DFT results

| formula | space group | functional | volume [Å³/atom] | experiment |
|---|---|---|---|---|
| Pt2HgIn | I4/mmm, #139 | DFT (PBE) | 18.0 | - |
| CsYCdSe3 | Cmcm | DFT (r2SCAN) | 32.1 | volume 30.91 Å³/atom (153 K, diffraction) |
| FeNiAl2 | Fm-3m, #225 | DFT (r2SCAN) | 11.8 | - |
| Li2CdCl4 | Imma | r2SCAN+rVV10 | 21.1 | - |